Simulation summary

We ran r2SCAN on Ag5Ga4 in I4/mmm and found that its a-axis lattice constant is 10.02 Å, its lattice parameter c is 3.106 Å, its ρ_calc is 8.721 g/cm^3, its mean nearest-neighbour (NN) spacing is 2.817 Å and its shortest interatomic distance is 2.815 Å. We ran HSE06 on the (110) facet of HfZrAg in #107 (film thickness 6.8 Å) (remark: doubtful: it includes the strain energy of another functional's geometry) and found that its specific surface energy is 2.0 J/m². We ran r²SCAN+D3(BJ) on the (010) facet of RbNa5As2 in #71 (film thickness 8.9 Å) and found that its electron affinity χ is 2.2 eV. When the (100) facet of Fe3Ir in #59 (film thickness 6.0 Å) is calculated with HSE06 (remark: doubtful: it includes the strain energy of another functional's geometry), the specific surface energy is 1.0 J/m². We ran HSE06 on La2Pd4Zn3In in #115 and found that its density of states within about 0.4 eV of the Fermi energy is 0.506 states/eV per atom. We ran r2SCAN on the point defect P(O) (site 1 of 4) in BaH2Cu3V2O10 in #12 (site fraction 1/20) (remark: not the ground state; doubtful: two programs disagree under PBEsol) and found that its total spin moment m_s of the cell is 2.999 μ_B and its largest on-site spin moment is 0.696 μ_B. When hcp Au in P63/mmc is calculated with PBEsol, the volume is 17 Å³ per atom. When it is measured, the volume is 17.77 Å³/atom (diffraction). We ran HISS on the (110) facet of Pt3Ni7 in #25 (film thickness 6.3 Å) (remark: doubtful: the cells may be in different spin or electronic states, so their differences needn't come from the stated change) and found that its density of states within about 0.2 eV of the Fermi energy is 0.227 states/eV per atom, its near-E_F spin polarization is 2.06 % and its largest on-site spin moment is 1.506 μ_B. We ran r2SCAN on the neutral point defect Vac(Ga) (next to 4 P) in Ga4NP2Sb in #25 (32-atom simulation cell) and found that its mean radial displacement of the defect's first coordination shell (positive outward) is -0.226 Å and its greatest distance moved by any host atom is 0.384 Å. We ran HSE06 on the (010) facet of R-niobium(V) oxide (film thickness 5.7 Å) and found that its electron affinity χ is 3.3 eV. Experimentally, Nb2O5 (phase not stated) has an electron affinity of 4.25 eV (from conduction band minimum versus vacuum). When Si2Te2I in #2 is calculated with DD-r²SCANH, the calculated largest gap near E_F is 2.296 eV and the calculated energy gap between occupied and unoccupied states is 2.296 eV. We ran r2SCAN on TiS (titanium(II) sulfide) in #194 and found that its density of states within about 0.2 eV of the Fermi energy is 0.617 states/eV per atom and its average band velocity magnitude at E_F is 2.746 10⁵ m/s. When the point defect Ca(Mg) in MgMnSn in #129 (site fraction 1/8) is calculated with r2SCAN, the substitution energy E_sub is -0.6 eV. When the (100) facet of MnCo in #51 (film thickness 9.7 Å) is calculated with PBEsol, the specific surface energy is 3.3 J/m². When Sr2YTaO6 in I4/m is calculated with PBEsol, the formation energy is -3.3 eV/atom. We ran r2SCAN on a neutral C vacancy (5-fold site) in Hf6C5 in R-3m (33-atom cell, C-rich) and found that its formation enthalpy is 0.5 eV. We ran PBEsol on a (100) slab of Fe3Ir8 (t_film ≈ 8 Å, surface ∥ parent {510}_cubic, outermost Ir → Pt) and found that its electron work function is 5.2 eV. When the neutral point defect Mg(Cu) (site 4 of 4) in Mg3YCu8 in #8 (36-site supercell, all Δμ = 0 relative to the elemental phases) is calculated with LDA (remark: doubtful: it includes the strain energy of another functional's geometry), the formation enthalpy is 0.2 eV. When the neutral point defect Pd(i) in SrPd2SiAs in #107 (25-atom simulation cell) is calculated with r²SCAN+D3(BJ), the density of states within about 0.4 eV of the Fermi energy is 0.424 states/eV per atom. We ran PBEsol on the (100) facet of LaZnNiGe2 in #119 (film thickness 4.1 Å) (remark: doubtful) and found that its electron work function is 4.0 eV. When the (100) surface of Co4Ni5 in I4/mmm (11.0 Å film) is calculated with HSE06, the density of states within about 0.2 eV of the Fermi energy is 0.222 states/eV per atom, the near-E_F spin polarization is 0.46 % and the largest on-site spin moment is 2.251 μ_B. We ran PET-OMat-S (machine-learned potential) on the neutral point defect Si(i) in Zr3TiWSi3 in #188 (32-site supercell, all Δμ = 0 relative to the elemental phases) and found that its formation enthalpy is 0.5 eV. When the (010) facet of In2Ga2As3Sb in #8 (film thickness 8.4 Å) is calculated with HSEsol, the E_vac − E_VBM is 5.3 eV. We ran LDA on the neutral point defect Vac(Te) (site 8 of 8) in BiSb5SeTe8 in #1 (30-site supercell, all Δμ = 0 relative to the elemental phases) (remark: doubtful: it includes the strain energy of another functional's geometry) and found that its formation enthalpy is 2.0 eV.